DFT results

Within HSE06 hybrid DFT, K₂Ge₃O₇ (space group P4₂/mnm) is found to have a computed E_gap of 4.5 eV. Within DFT (PBEsol), SrCa2Hg2 (space group I4/mmm) is found to have a computed E_gap of 0.0 eV. pyrite-type CdSe₂ was studied in HSE06 hybrid DFT, where its computed E_gap equals 1.5 eV. KMgHF₂ (space group Pmma) was studied in HSE06 hybrid DFT, where its computed E_gap equals 6.2 eV. Within HSE06 hybrid DFT, La₂MgGeO₆ (space group Fm-3m) is found to have a computed E_gap of 4.7 eV. YAuO₂ (yttrium gold oxide) (space group R-3m) was studied in G0W0 with spin-orbit coupling, where its computed E_gap equals 3.9 eV. Within r2SCAN meta-GGA, CuGaGe₂P₄ (space group I-42m) is found to have a computed E_gap of 0.2 eV. NaLiSO₄ (space group I-4) was studied in HSE06 hybrid DFT, where its computed E_gap equals 7.6 eV. Within vdW-DF3-opt2, KNH₂ (space group P2₁/m) is found to have a computed E_gap of 2.2 eV. intermetallic Sr₃CaPd (space group Pm-3m) was studied in r2SCAN meta-GGA, where its computed E_gap equals 0.0 eV. Tl₂ThCl₆ (thallium thorium chloride) (space group P-3m1) was studied in HSE06 hybrid DFT, where its computed E_gap equals 5.3 eV. Within HSE06 hybrid DFT, HgHfF6 (space group R-3) is found to have a computed E_gap of 5.7 eV. Within DD-r2SCANH with spin-orbit coupling, brannerite-type CdV2O6 (space group C2/m) is found to have a computed E_gap of 4.0 eV. zincblende BeO was studied in HSE06 hybrid DFT, where its computed E_gap equals 8.7 eV. As measured, BeO (wurtzite, P63mc) has a band gap of 10.6 eV. Within HSE06 hybrid DFT, Cs2KBi (space group P63/mmc) is found to have a computed E_gap of 0.5 eV. Within HSE06 hybrid DFT, wurtzite CdO is found to have a computed E_gap of 1.1 eV. In experiments on CdO (Fm-3m), the optical gap is 2.2 eV. GeP₂ (space group Pnma) was studied in r2SCAN meta-GGA, where its computed E_gap equals 1.4 eV. Within HSE06 hybrid DFT, Ca2BCF3 (space group P4/mbm) is found to have a computed E_gap of 0.8 eV. Within HSE06 hybrid DFT, Lu₂SnTe₄ (lutetium tin telluride) (space group Fd-3m) is found to have a computed E_gap of 1.2 eV. Within r2SCAN meta-GGA, LiAg₂VO₄ (lithium silver vanadium oxide) (space group I-42m) is found to have a computed E_gap of 1.8 eV. Within HSE06 hybrid DFT, RbAs₄O₆Br (space group F-43m) is found to have a computed E_gap of 2.8 eV. Within r2SCAN+D4, HBO₂ (space group C2) is found to have a computed E_gap of 7.2 eV. Within HSE06 hybrid DFT, Al₄CO₄ (space group Cm) is found to have a computed E_gap of 4.7 eV. La₂ThO₄Se (space group P4/mmm) was studied in HSE06 hybrid DFT, where its computed E_gap equals 3.5 eV. Within HSE06 hybrid DFT, BaHgO₂ (barium mercury oxide) (space group P-6m2) is found to have a computed E_gap of 3.9 eV. NaW₂N₂F₇ (space group Cm) was studied in HSE06 hybrid DFT, where its computed E_gap equals 3.9 eV. LiYPd2 (space group Fm-3m) was studied in DFT (PBE), where its computed E_gap equals 0.0 eV. Al2Se3 (space group Cc) was studied in GW (G0W0@r2SCAN), where its computed E_gap equals 3.6 eV. In experiments on it, the band gap is 3.1 eV (α, monoclinic). Within r2SCAN meta-GGA, PbBr₂ (lead bromide) (space group Fm-3m) is found to have a computed E_gap of 3.1 eV. In the lab, PbBr2 (Pnma) shows an optical gap of 3.97 eV (8 K, polarized reflectance). Within r2SCAN meta-GGA, HfTcSb (hafnium technetium antimonide) (space group I4/mmm) is found to have a computed E_gap of 0.0 eV. Within HSE06 hybrid DFT, BaO (barium oxide) (space group F-43m) is found to have a computed E_gap of 3.6 eV. When BaO (Fm-3m) is measured, the band gap is 4.2 eV (single crystal). Within HSE06 hybrid DFT, SbTeI (space group C2/m) is found to have a computed E_gap of 1.2 eV. Experiment gives SbTeI (phase not stated) an optical gap of 1.28 eV (in the basal plane, light polarised E perpendicular to c).